Computed values

dinickel silicide (No. 139), lattice parameters set to Pt2Si values by DFT-LDA => calculated band-gap energy 0.00 eV [lab value: unstrained Ni2Si (Pnma): band gap = 0 eV (metallic, no gap)]
α-tin (No. 227), under 1 GPa pressure by PET-OMat-S (machine-learned potential) => average volume per atom 35.9 Å^3/atom [lab value: Sn (Fd-3m) at ambient pressure: volume = 34.19 Å³/atom (diffraction)]
zinc-blende Si0.5Ge0.5 (No. 216), under 1.5 GPa pressure by GFN1-xTB (tight binding) => orientationally averaged effective hole mass (harmonic average) 0.214 m_e
ordered Ge0.5Si0.5O2 (No. 82) by GGA-PBEsol => calculated band-gap energy 4.75 eV